Computed values

Formula; Space group; Case; Method; Result; experimental value
MgP2; #64; -; B3PW91; calculated lowest direct bandgap 1.863 eV; -
VRb2SeCl5; #107; lattice fixed to that of Rb2NbSeCl5; PBEsol+U; calculated lowest direct bandgap 1.055 eV; -
K6Fe2O5; Cm; +1.6% uniaxial strain along [001]; PBEsol; calculated lowest direct bandgap 1.349 eV; -
stannite ZnCu2GeSe4; #121; +2% biaxial strain in (100), no Poisson relaxation; HSE06; "calculated lowest direct bandgap 0.750 eV; ΔE vs. the undeformed cell 7.362 meV atom⁻¹; mean in-plane stress σ_∥ (positive = tensile) 2.604 GPa"; unstrained ZnCu2GeSe4 (I-4): band gap = 1.38 eV (powder, diffuse reflectance)
double perovskite MoZnBa2O6; -; -; sX-LDA; "calculated lowest direct bandgap 3.535 eV; median photon energy of the optical transitions 8.440 eV"; -
Ag5CuAs2S8; #5; pressurized to 1.5 GPa; HSE06; calculated lowest direct bandgap 1.663 eV; -
La2MgO4; #64; -; HSE06; calculated lowest direct bandgap 4.885 eV; -
InGa3AsSb3; Pmm2; on the lattice of InAl3AsSb3; mTASK; calculated lowest direct bandgap 0.354 eV; -
SrSbAsO6; P312; +1.5% shear strain between [1-100] and [0001]; PBEsol; calculated lowest direct bandgap 3.284 eV; -
TiZrGe2O8; #82; biaxial ε_∥ = +2.4%, (001) plane; DD-r2SCANH; calculated lowest direct bandgap 4.535 eV; -
Pb2Cd2SSe2Te; #38; -; OFR2; calculated lowest direct bandgap 1.096 eV; -
Ag2AsOF5; #44; -; HSE06; calculated lowest direct bandgap 3.314 eV; -
C26H8Br2F14N2O4; #2; -; evGW0@r2SCAN; calculated lowest direct bandgap 3.949 eV; -
Pb3Sb2O8; #12; biaxial ε_∥ = +3%, (001) plane; HSE06; calculated lowest direct bandgap 3.304 eV; -
ZnHg2Cd2Se3S2; #8; biaxial ε_∥ = +1%, (100) plane; evGW0@r2SCAN; calculated lowest direct bandgap 0.859 eV; -
Ge2SiN4; I-42d; +2% uniaxial strain along [001], other dimensions held; HSE06; "calculated lowest direct bandgap 4.253 eV; median photon energy of the optical transitions 10.53 eV; uniaxial stress σ (positive in tension) 6.773 GPa"; -
Zn4Cd4Se7Te; #156; -; r2SCAN; calculated lowest direct bandgap 0.289 eV; -
TiSnS4; P-4m2; -; TPSS; calculated lowest direct bandgap 0.457 eV; -
9R perovskite BaSiO3; -; +1.5% biaxial strain in (0001), no Poisson relaxation; LDA; calculated lowest direct bandgap 3.273 eV; -
PbSrF6; #148; lattice fixed to that of SrSnF6; r2SCANh; calculated lowest direct bandgap 5.582 eV; -
C3H6CrN2O6; #11; biaxial ε_∥ = -2.25%, (001) plane; PBEsol0; calculated lowest direct bandgap 3.604 eV; -
Sn3Cd3SSe5; P3m1; -; r2SCAN; calculated lowest direct bandgap 0.972 eV; -
Zn4ScGaO7; P63/mmc; -; RS-DDH; calculated lowest direct bandgap 3.712 eV; -
CN2OSe2; P212121; at 1 GPa; HSE06+D3(BJ); calculated lowest direct bandgap 2.276 eV; -
KRb5Cu2Br4; C2/m; -; LDA; calculated lowest direct bandgap 1.892 eV; -
PtCa2O4; #65; pressurized to 12 GPa; DD-PBE0; calculated lowest direct bandgap 4.035 eV; -
Sn2HfSSe5; #156; -; HSE06; calculated lowest direct bandgap 1.662 eV; -
ZnInAgGeTe4; #82; -; LDA; calculated lowest direct bandgap 1.240 eV; -
CaSe; #221; -; LDA; calculated lowest direct bandgap 0.500 eV; CaSe (NaCl structure, Fm-3m): smallest direct gap = 4.9 eV (2 K, at X)
dolomite (MgCaC2O6); -; +1.6% uniaxial deformation along [11-20]; GW (G0W0@r2SCAN); calculated lowest direct bandgap 9.334 eV; -
Mo2W2S5Te3; #156; -1.6% uniaxial deformation along [11-20]; rev-vdW-DF2; calculated lowest direct bandgap 0.745 eV; -
GaCuMgTe3; #8; lattice fixed to that of MgCuInTe3; PBEsol; calculated lowest direct bandgap 0.163 eV; -